Hg (#191)
functional: GGA-PBE
remark: without LO-TO splitting
highest Γ-point phonon frequency: 50 1/cm

Al₂Sn intermetallic (#225)
functional: GGA-PBE
remark: without LO-TO splitting
highest Γ-point phonon frequency: 176 1/cm

alpha-Pt₂Si, at 1.5 gigapascals
functional: r²SCAN
remark: without LO-TO splitting
highest Γ-point phonon frequency: 338 1/cm

strontium palladium phosphide (SrPd₂P₂) (#139)
functional: PET-OMAD-S (machine-learned potential)
remark: without LO-TO splitting
highest Γ-point phonon frequency: 378 1/cm

rock-salt TiC (Fm-3m), +1.12% shear strain between [110] and [001]
functional: GFN1-xTB (tight binding)
remark: without LO-TO splitting
highest Γ-point phonon frequency: 380 1/cm

ullmannite-type PdSbS
functional: PET-OMAD-S (machine-learned potential)
remark: without LO-TO splitting
highest Γ-point phonon frequency: 281 1/cm

D022 TiAl3 (I4/mmm), +1.6% uniaxial strain along [001]
functional: LDA
remark: without LO-TO splitting
highest Γ-point phonon frequency: 360 1/cm

TiWRuC (P63mc)
functional: r²SCAN
remark: without LO-TO splitting
highest Γ-point phonon frequency: 676 1/cm

palladium sulfide (PdS) (#131)
functional: GGA-PBEsol
remark: without LO-TO splitting
highest Γ-point phonon frequency: 415 1/cm
expt.: PdS (tetragonal PdS, P42/m): highest zone-centre phonon 400.1 cm⁻¹ (ceramic, 10 K, Raman scattering)

hcp Cd, +0.8% uniaxial deformation along [0001]
functional: GGA-PBEsol
remark: doubtful; without LO-TO splitting
highest Γ-point phonon frequency: 90 1/cm

HfSiC₂ (#115)
functional: AM05
remark: without LO-TO splitting
highest Γ-point phonon frequency: 749 1/cm

CsCl-type LiAg (Pm-3m), +1% biaxial strain in the (110) plane
functional: r²SCAN
remark: without LO-TO splitting
highest Γ-point phonon frequency: 329 1/cm

WTaGe₂Si₂ (#123)
functional: GGA-PBEsol
remark: without LO-TO splitting
highest Γ-point phonon frequency: 405 1/cm

gamma-TiAl, at 5 gigapascals
functional: GGA-PBEsol
remark: without LO-TO splitting
highest Γ-point phonon frequency: 333 1/cm

cubic BAs, at 9 gigapascals
functional: GGA-PBE
remark: without LO-TO splitting
highest Γ-point phonon frequency: 721 1/cm
expt.: BAs (zinc blende, F-43m) at ambient pressure: highest zone-centre phonon 698 cm⁻¹ (single crystal, 294 K, Raman spectroscopy)

InGaPAs (#156)
functional: GGA-PBEsol
remark: without LO-TO splitting
highest Γ-point phonon frequency: 338 1/cm

matlockite-type BaFI
functional: PET-OMAD-S (machine-learned potential)
remark: without LO-TO splitting
highest Γ-point phonon frequency: 234 1/cm

KNa2CuO2 (I4mm), at 12 GPa
functional: GGA-PBEsol
remark: without LO-TO splitting
highest Γ-point phonon frequency: 709 1/cm

α-Ti, at 5 gigapascals
functional: GFN1-xTB (tight binding)
remark: without LO-TO splitting
highest Γ-point phonon frequency: 318 1/cm

B₂PSb (#160), +3% (0001) biaxial strain, out-of-plane dimension fixed
functional: rev-vdW-DF2
remark: without LO-TO splitting
highest Γ-point phonon frequency: 718 1/cm

rutile ZnF₂ (#136)
functional: GGA-PBEsol
remark: without LO-TO splitting
highest Γ-point phonon frequency: 508 1/cm
expt.: highest zone-centre phonon 522 cm⁻¹ (rutile, B2g Raman)

rutile SnO2 (P42/mnm), -3% biaxial strain in the (001) plane, other dimensions held
functional: GGA-PBEsol
remark: without LO-TO splitting
highest Γ-point phonon frequency: 814 1/cm
expt.: unstrained SnO2 (rutile, P42/mnm): highest zone-centre phonon 776 cm⁻¹ (single crystal, B2g, Raman)

titanium platinum silicide (TiPtSi) (#216)
functional: GGA-PBEsol
remark: without LO-TO splitting
highest Γ-point phonon frequency: 295 1/cm

zirconium titanium carbide (Zr₂TiC₃) (#139)
functional: PET-OMAD-S (machine-learned potential)
remark: without LO-TO splitting
highest Γ-point phonon frequency: 692 1/cm